Computed values

GdNiP (P6₃/mmc, hexagonal)
functional: r2SCAN meta-GGA
density: 7.92 g/cm³
energy relative to competing phases: -64 meV per atom
cohesive energy Ec: 5.31 eV/atom
Fermi-level density of states: 0.37 per eV per atom

LiCeOsSi2 (P4/nmm)
functional: r2SCAN meta-GGA
maximum atomic magnetic moment μ_max: 0.76 Bohr magnetons
magnetisation μ0M: 0.11 T
spin polarization ratio at the Fermi energy (absolute value): 21 %
ferromagnetic stabilization energy relative to the lowest competing magnetic order: 0.0 meV per magnetic atom

Mn2GeIrO6 (R3)
functional: r²SCAN+U
formation energy from the elements: -1.7 eV/atom

NiF₃ (nickel trifluoride) (R3̄, rhombohedral), transition: Curie
functional: r²SCAN linear response, Monte Carlo
linear-response Curie temperature TC: 106 K

Cs₂KScF₆ (Fm3̄m, cubic)
functional: DD-r²SCANH with spin-orbit coupling
smallest vertical gap relative to the band gap Eg, both from DD-r2SCANH: 0.01 eV

LiAl(SO₄)₂ (lithium aluminum sulfate) (P4̄, tetragonal)
functional: HSE06 hybrid DFT
formation energy from the elements: -1.9 eV/atom

Zr₅Pt₃B (P6₃/mcm, hexagonal)
functional: r2SCAN meta-GGA
formation energy from the elements: -0.9 eV/atom

CrNbO₄ (chromium niobate) (Cmmm, orthorhombic)
functional: r²SCAN+U
G: 113 GPa
modulus of elasticity: 292 GPa
experimental value: CrNbO4 (alloy, P42/mnm): shear modulus 100 GPa, Young's modulus 253 GPa

CoS (cobalt(II) sulfide) (F4̄3m, cubic)
functional: r²SCANh
maximum atomic magnetic moment μ_max: 2.40 Bohr magnetons
magnetisation μ0M: 0.00 T
ferromagnetic stabilization energy relative to the lowest competing magnetic order: -141 meV per magnetic atom

LiTaTeO₆ (R3, rhombohedral)
functional: r2SCAN meta-GGA
bulk elastic modulus: 124 GPa

Li₂BeF₄ (FLiBe) (R3̄, rhombohedral)
functional: r²SCAN+rVV10
magnetic moment per atom: 0.0 μB/atom

MgScS2 (I41/amd), no spin
functional: r2SCAN meta-GGA
G: 54 GPa
modulus of elasticity: 135 GPa

CrSBr (chromium sulfide bromide) (I4₁md, tetragonal)
functional: DFT (PBE)
theoretical direct band gap: 0.94 eV
experimental value: CrSBr (FeOCl-type layered, Pmmn): band gap 1.54 eV (scanning tunnelling spectroscopy)

VO (C2/m), element: V
functional: PBEsol+U+V (U and V by linear response)
maximum local magnetic moment (PBEsol+U+V): 2.24 Bohr magnetons

Pb8BeMn8O11(BO3)7 (P1)
functional: r²SCAN+U
G: 36 GPa
modulus of elasticity: 92 GPa

RbAuS (Cmcm, orthorhombic)
functional: HSE06 hybrid DFT
theoretical direct band gap: 3.14 eV

YZnInO₄ (R3m, rhombohedral)
functional: HSE06 hybrid DFT
theoretical direct band gap: 3.41 eV
density: 5.82 g/cm³
energy relative to competing phases: 55 meV per atom

Sr₄Fe₂O₆(CO₃) (Fmm2, orthorhombic)
functional: r²SCAN+U
density: 4.76 g/cm³
energy relative to competing phases: 9 meV per atom

Ba₅CdGe₃ (P6₃/mcm, hexagonal)
functional: r2SCAN meta-GGA
density: 5.19 g/cm³
energy relative to competing phases: 168 meV per atom
cohesive energy Ec: 3.00 eV/atom
Fermi-level density of states: 0.88 per eV per atom

GeAs₂Te₄ (R3̄m, rhombohedral)
functional: r2SCAN meta-GGA
magnetic moment per atom: 0.0 μB/atom

K2CuAuBr6 (P21/c), gap: HSE06, wavelength: 1550, thickness: 500
functional: r²SCAN+rVV10 with independent particles and HSE06's gap, where absorption reaches 1 per μm
remark: by direct transitions alone, 0.06 eV above the indirect gap
photon energy at which the absorption coefficient reaches 1 μm⁻¹: 0.72 eV

NbI₃Br (P1̄, triclinic)
functional: r²SCAN+D4
density: 5.14 g/cm³
energy relative to competing phases: 4 meV per atom

Na₄SiO₄ (sodium orthosilicate) (P1̄, triclinic), element: Na
functional: r2SCAN meta-GGA
binding energy Eb of the least strongly bound sodium atom: 3.84 eV
Na extraction potential at the weakest-binding occupied site: 3.84 V
volume occupied by the most loosely bound sodium atom: -6.7 Å³
change in net cell magnetisation due to a single neutral Na vacancy: 1 Bohr magnetons

OsSbSe (P2₁/c, monoclinic)
functional: a Pourbaix diagram (r²SCAN+rVV10, with tabulated energies of ions and oxides)
maximum percentage of non-O, non-H atoms lost to dissolution or gas evolution at pH 7 from −0.7 to 0.7 V: 67 %
Pilling–Bedworth ratio for the O-containing solids formed at the material's least stable point from −0.7 to 0.7 V at pH 7: 0.5
highest energy above the Pourbaix hull at pH 7 for potentials from −0.7 to 0.7 V: 0.68 eV/atom

LiInSe2 (Pna21)
functional: DFT (PBE)
magnetic moment per atom: 0.0 μB/atom

Cs12Ag2S5 (P-1)
functional: DFT (PBE)
formation energy from the elements: -0.8 eV/atom

NeCoF₃ (P4/mbm, tetragonal)
functional: r²SCAN+U
magnetic moment per atom: 0.0 μB/atom

Y₅Pt₂In₄ (Pbam, orthorhombic)
functional: r2SCAN meta-GGA
magnetic moment per atom: 0.0 μB/atom

EuPt₂Sb₂ (P4/nmm, tetragonal)
functional: r2SCAN meta-GGA
maximum atomic magnetic moment μ_max: 6.85 Bohr magnetons
magnetisation μ0M: 0.00 T
spin polarization ratio at the Fermi energy (absolute value): 0.0 %
ferromagnetic stabilization energy relative to the lowest competing magnetic order: -8 meV per magnetic atom

MnCrTeO₆ (Pc, monoclinic)
functional: r²SCAN+U
maximum spin polarization of the current over all directions: 0.0 %
maximal altermagnetic spin-splitting energy: 0.00 eV
mean altermagnetic band splitting: 0.000 eV
energy by which the lowest altermagnetic ordering is favored over its best non-AM competitor: -2.9 meV per magnetic atom

Li₂Co₂(PO₄)(P₂O₇) (P1, triclinic), element: Li
functional: r2SCAN meta-GGA
theoretical Eg (Li fully extracted): 0.50 eV

KTiCuAs₂ (I4̄m2, tetragonal)
functional: r²SCANh
theoretical direct band gap: 1.63 eV
density: 4.36 g/cm³